Computed values

calcite-type scandium borate, P = 6 GPa by RPBE => atomic volume 10.1 Å^3/atom [experimental value: ScBO3 (R-3c) at ambient pressure: volume = 9.93 Å³/atom (diffraction)]
Zr2HfO6 (space group P-3m1), at 10 GPa by MACE-MPA-0 (machine-learned potential) => atomic volume 10.8 Å^3/atom
In2NAs (space group #160), (11-20) in-plane biaxial strain of +1.5% by PET-MAD-S 1.6 (machine-learned potential) => atomic volume 21.8 Å^3/atom
ordered NbS1.5Se0.5 (space group #156) by PBE+D3(BJ) => atomic volume 19.3 Å^3/atom
Lu2Gd2C7 (space group #14) by PBE+U => atomic volume 14.3 Å^3/atom
Be12Zr (space group #139) by GGA-PBE => atomic volume 9.0 Å^3/atom
Zr6CN5 (space group C2/m) by SevenNet-l3i5 (machine-learned potential) => atomic volume 12.5 Å^3/atom
SnScSbS4 (space group #119) by GGA-PBEsol => atomic volume 22.8 Å^3/atom
inverse Heusler Mn2CoGe, uniaxially strained by +1% along [001] by LDA => atomic volume 11.0 Å^3/atom
θ-Ni2Si (space group P63/mmc), at 6 GPa by CHGNet 0.3.0 (machine-learned potential) => atomic volume 10.6 Å^3/atom [experimental value: Ni2Si (P63/mmc) at ambient pressure: volume = 10.51 Å³/atom (diffraction)]
Li2BiAsF12 (space group #2), (001) in-plane biaxial strain of -0.8% by SevenNet-l3i5 (machine-learned potential) => atomic volume 13.7 Å^3/atom
NiAs-type manganese antimonide, (0001) in-plane biaxial strain of +2% by SevenNet-0 (machine-learned potential) => atomic volume 20.9 Å^3/atom [experimental value: unstrained MnSb (P63/mmc): volume = 21.26 Å³/atom (diffraction)]
ScPb2NbO6 (space group Amm2) by MACE-MPA-0 (machine-learned potential) => atomic volume 14.5 Å^3/atom
Sc5In2N7 (space group I4/mmm), at 9 GPa by GGA-PBEsol => atomic volume 11.2 Å^3/atom
Hf2ZrS6 (space group #148), (0001) in-plane biaxial strain of -1% by SevenNet-0+D3(BJ) (machine-learned potential) => atomic volume 21.3 Å^3/atom
platinum disulfide (space group #164) by PBE+D3(BJ) => atomic volume 17.3 Å^3/atom [experimental value: volume = 18.26 Å³/atom (diffraction)]
Co2NiSi6 (space group #63) by GFN1-xTB (tight binding) => atomic volume 14.0 Å^3/atom
Al4Sb3Bi (space group #8) by PET-OMat-S (machine-learned potential) => atomic volume 31.1 Å^3/atom
HfZr2SiN4 (space group #25) by GGA-PBEsol => atomic volume 10.9 Å^3/atom
θ-CuGa2, (001) in-plane biaxial strain of +1.5% by r²SCAN => atomic volume 15.5 Å^3/atom [experimental value: unstrained CuGa2 (P4/mmm): volume = 15.59 Å³/atom (diffraction)]
cubic lanthanum aluminate (space group #221), uniaxially strained by +0.8% along [111] by PW91 => atomic volume 11.2 Å^3/atom [experimental value: unstrained LaAlO3 (Pm-3m): volume = 11.08 Å³/atom (diffraction)]
SrB6 (space group Pm-3m) by AM05 => atomic volume 10.4 Å^3/atom
BaSrZrSnO6 (space group #216), (001) in-plane biaxial strain of -1.2% by SevenNet-l3i5+D3(BJ) (machine-learned potential) => atomic volume 14.2 Å^3/atom
ordered Zr0.5Ti0.5Si0.5Ge0.5 (space group #6) by GGA-PBEsol => atomic volume 16.4 Å^3/atom
Li3SbNi2O6 (space group C2/c), +1.5% biaxial strain in the (100) plane by PET-OMat-S (machine-learned potential) => atomic volume 10.1 Å^3/atom [experimental value: unstrained Li3SbNi2O6 (C2/m): volume = 9.40 Å³/atom (298 K, diffraction)]
platinum (space group #229) by EAM (force field) => atomic volume 15.1 Å^3/atom [experimental value: Pt (Fm-3m): volume = 15.08 Å³/atom (diffraction)]
ordered Ta0.5Nb0.5C (space group #123), uniaxially strained by +0.75% along [110] by r²SCAN => atomic volume 11.2 Å^3/atom
SiC7 (space group #215), (001) in-plane biaxial strain of +2.4% by PET-OMat-S (machine-learned potential) => atomic volume 7.2 Å^3/atom
GeSi2O6 (space group #5), (100) in-plane biaxial strain of -1.5% by GGA-PBE => atomic volume 13.4 Å^3/atom
Fe2CoPd3Ni2 (space group #38) by EAM (force field) => atomic volume 12.8 Å^3/atom
chalcopyrite cadmium tin arsenide by LDA => atomic volume 27.2 Å^3/atom
In6SbAs2P3 (space group #157), (0001) in-plane biaxial strain of +1% by PET-MAD-S 1.6 (machine-learned potential) => atomic volume 28.4 Å^3/atom